First-principles data

Q: What does r2SCAN meta-GGA give for BiHg2Cl5 (Pmc2_1)?
A: The ΔHf is -0.85 eV atom⁻¹.

Task: estimate the r²SCAN+rVV10 result for SrZnBi2 (I4/mmm).
Answer: spectral bandwidth of optical hyperbolicity 1.12 eV, chroma C* 12, lightness index L* 71, a* (CIE 1976 L*a*b*) -2, CIELAB b* -12 and smallest principal plasma frequency ħω_p 0.71 eV

Q: What does r2SCAN meta-GGA give for Ba7B16O31 (C2)?
A: The volume is 13.8 A^3/atom.

Task: estimate the HSE06 hybrid DFT result for SrAlSiH (P3m1).
Answer: calculated band gap 1.14 eV
In experiments on it, the optical gap is 0.63 eV (at an unstated temperature, by optical absorption).

Q: What does r2SCAN meta-GGA give for fluorite-type CuAl2 (Fm-3m)?
A: The width of the transparency window above the lowest plasmon is 0.00 eV, the spectral bandwidth of optical hyperbolicity is 0.00 eV, the chroma C* is 31, the lightness index L* is 65, the a* (CIE 1976 L*a*b*) is 2 and the CIELAB b* is -30.

Q: What does DFT (PBEsol) give for Zr2PbH (I4/mcm)?
A: The ΔHf is -0.43 eV atom⁻¹.

Task: estimate the r2SCAN meta-GGA result for HT-CuCN.
Answer: calculated band gap 2.56 eV

Q: What does r²SCAN+rVV10 give for NaZrS2 (R-3m)?
A: The calculated density is 3.79 g/cm3, the E_hull (compound itself excluded from the hull) is 10 meV atom⁻¹, the energy of cohesion is 5.08 eV atom⁻¹ and the total DOS at the Fermi energy is 0.36 per eV per atom.

Q: What does DFT (PBEsol) give for MgRh6Ir (Fm-3m)?
A: The volume is 13.7 A^3/atom.

Q: What does r2SCAN meta-GGA give for Li3Br2Cl (P-3m1)?
A: The ΔHf is -1.84 eV atom⁻¹.

Q: What does r²SCAN+D4 give for NbTe4I (C2/m)?
A: The net spin moment is 0.00 μ_B/atom.

Q: What does r2SCAN meta-GGA give for TaNb2Pd2 (I4/mmm)?
A: The calculated density is 11.48 g/cm3, the E_hull (compound itself excluded from the hull) is 24 meV atom⁻¹, the energy of cohesion is 6.08 eV atom⁻¹ and the total DOS at the Fermi energy is 0.76 per eV per atom.

Task: estimate the r²SCAN+rVV10 result for CrMoO6 (C2).
Answer: volume 12.7 A^3/atom

Task: estimate the DFT (PBE) result for Th2PtC2 (I4/mmm).
Answer: volume 18.4 A^3/atom

Q: What does r²SCAN+rVV10 give for Li2ThSb2 (P-3m1)?
A: The ΔHf is -0.90 eV atom⁻¹.

Task: estimate the r²SCAN+rVV10, from the optical spectrum result for Na3SnSb2 (Cmmm).
Answer: plasma frequency of the conduction electrons 7.01 eV

Q: What does r²SCAN+rVV10 give for BaZn2 (Fd-3m)?
A: The volume is 24.5 A^3/atom.

Task: estimate the r²SCAN+rVV10 result for CuZnTlP4 (F222).
Answer: net spin moment 0.00 μ_B/atom

Task: estimate the DFT (PBEsol) result for Th2IrGe2 (C2/m).
Answer: bulk modulus 113 GPa, shear modulus G 41 GPa and Young's modulus E 110 GPa

Q: What does DD-r²SCANH with spin-orbit coupling give for La2Te2S (Cmc21)?
A: The calculated band gap is 1.97 eV.

Q: What does r²SCAN+rVV10 give for CsSb2Br7 (I4/mmm)?
A: The net spin moment is 0.00 μ_B/atom.

Q: What does r2SCAN meta-GGA give for ilmenite-type ZnGeO3 (R-3)?
A: The ⟨ħω_LO⟩ is 71 meV.

Q: What does rev-vdW-DF2 give for GaCl3 (R-3c)?
A: The calculated density is 3.45 g/cm3 and the E_hull (compound itself excluded from the hull) is 116 meV atom⁻¹.
In experiments on GaCl3 (phase not stated), the density is 2.47 g/cm³ (298 K).

Q: What does r²SCAN with spin-orbit coupling give for AuGeAs (R3m)?
A: The r²SCAN band gap including spin–orbit coupling is 0.47 eV.

Task: estimate the r²SCAN, at 300 K with vibrations result for SrHCl (P4/nmm).
Answer: r2SCAN volume at 300 K including vibrational effects 20.17 A^3/atom
In the lab, it shows a volume of 19.55 Å³/atom (diffraction).

Task: estimate the r2SCAN meta-GGA result for Cs3NaSe2 (Cmcm).
Answer: net spin moment 0.00 μ_B/atom

Task: estimate the r2SCAN meta-GGA result for Mn2RuRh (Fm-3m).
Answer: volume 13.6 A^3/atom

Task: estimate the r²SCAN+rVV10 result for GaBrF (P2_1/c).
Answer: ΔHf -1.68 eV atom⁻¹

Q: What does r²SCAN+rVV10 give for SnP2S6 (C2)?
A: The calculated density is 3.00 g/cm3, the E_hull (compound itself excluded from the hull) is -43 meV atom⁻¹, the energy of cohesion is 3.59 eV atom⁻¹ and the total DOS at the Fermi energy is 0.00 per eV per atom.

Task: estimate the r²SCAN+rVV10 result for YCoC2 (Amm2).
Answer: calculated density 6.03 g/cm3, E_hull (compound itself excluded from the hull) -64 meV atom⁻¹, energy of cohesion 6.59 eV atom⁻¹ and total DOS at the Fermi energy 0.35 per eV per atom

Q: What does HSE06 hybrid DFT give for PdSiS (Pca2_1)?
A: The calculated band gap is 0.85 eV.

Q: What does r2SCAN meta-GGA give for LiMg2Sn2 (I4/mmm)?
A: The volume is 23.0 A^3/atom.